DFT results

potassium gold telluride KAuTe2 (space group P4/mbm, tetragonal), (100)-oriented surface, 4.0 Å film | HSE | calculated energy band gap 1.7 eV
scandium manganese silicide ScMnSi (space group P4/nmm, tetragonal), (100)-oriented surface, 5.6 Å film | HSE | calculated energy band gap 0.0 eV
wolframite-type NbO4Sc(110) surface (space group P2/c, monoclinic), 11.0 Å film | HSE12s | calculated energy band gap 4.6 eV; vs experiment: bulk NbO4Sc (monoclinic wolframite-type, P2/c): band gap 4.8 eV (powder, UV-vis diffuse reflectance)
SrMgPd intermetallic (space group Pnma, orthorhombic) | DFT-LDA | calculated energy band gap 0.0 eV
BaIr2As2 (space group I4/mmm) | optB88-vdW | calculated energy band gap 0.0 eV
HfO8SiSn2(001) surface (space group Immm, orthorhombic), 10.0 Å film | HSE03 | calculated energy band gap 2.9 eV
Ag2BBaSe4(100) surface (space group I-42m, tetragonal), 6.8 Å film | HISS | calculated energy band gap 0.0 eV
S2Sb2Te (space group R3m, rhombohedral), isolated sheet, 2 layers | HSE06+D3(BJ) | calculated energy band gap 0.5 eV
Ca2CuFeO3Se (space group P4/nmm) | HSE (remark: doubtful) | calculated energy band gap 1.1 eV
Cu4In4S7Se (space group Imm2, orthorhombic) | r2SCAN+D3(BJ) | calculated energy band gap 0.3 eV
CoPd3Ni4 intermetallic (space group I4/mmm, tetragonal), (100)-oriented surface, 9.2 Å film | GGA-PBEsol | calculated energy band gap 0.0 eV
AgInBi intermetallic (space group Immm, orthorhombic), (001)-oriented surface, 17.6 Å film | HISS | calculated energy band gap 0.0 eV